Calculated properties

Q: What does B3LYP give for monoclinic RbBiGeS4 in P2_1/c (remark: it relaxed far from the starting structure)?
A: The E_form is -0.7 eV/atom.

Q: What does MS2 give for SrMn2As2 in P-3m1?
A: The E_form is -0.7 eV/atom.

As measured, AgI (P63mc) has a volume of 34.03 Å³/atom (diffraction).
Q: What does revTPSS give for beta-AgI?
A: The volume is 35 Å^3/atom.

As measured, Cu2ZnSiS4 (Pmn21) has a smallest direct gap of 3.48 eV (wurtz-stannite, single crystal, E parallel to c, extrapolated to 0 K, piezoreflectance).
Task: estimate the HSE06 result for Cu2ZnSiS4 in Pmn21.
Answer: computed minimum direct energy gap 2.64 eV

Q: What does RPBE give for cubic NbFeSb in F-43m?
A: The total magnetic moment per atom is 0.0 μB/atom.

In the lab, CdCO3 (R-3c) shows a bulk modulus of 97 GPa.
Q: What does vdW-DF3-opt2 give for otavite (CdCO3) in R-3c?
A: The compression modulus is 101 GPa.

In experiments on TiTe2 (P-3m1), the volume is 26.76 Å³/atom (diffraction).
Q: What does PBE+D3 give for 1T-TiTe2?
A: The volume is 25 Å^3/atom.

Experimentally, TlSbS2 (P-1) has a = 6.123, b = 6.293, c = 11.838 Å (on the paper's own axes).
Task: estimate the r²SCAN+D4 result for weissbergite (TlSbS2) in P-1.
Answer: cell length a 6.213 Å, b 6.404 Å, unit-cell edge length c 11.885 Å, unit-cell parameter α 100.67 deg, interaxial angle β 98.66 deg and unit-cell parameter γ 104.28 deg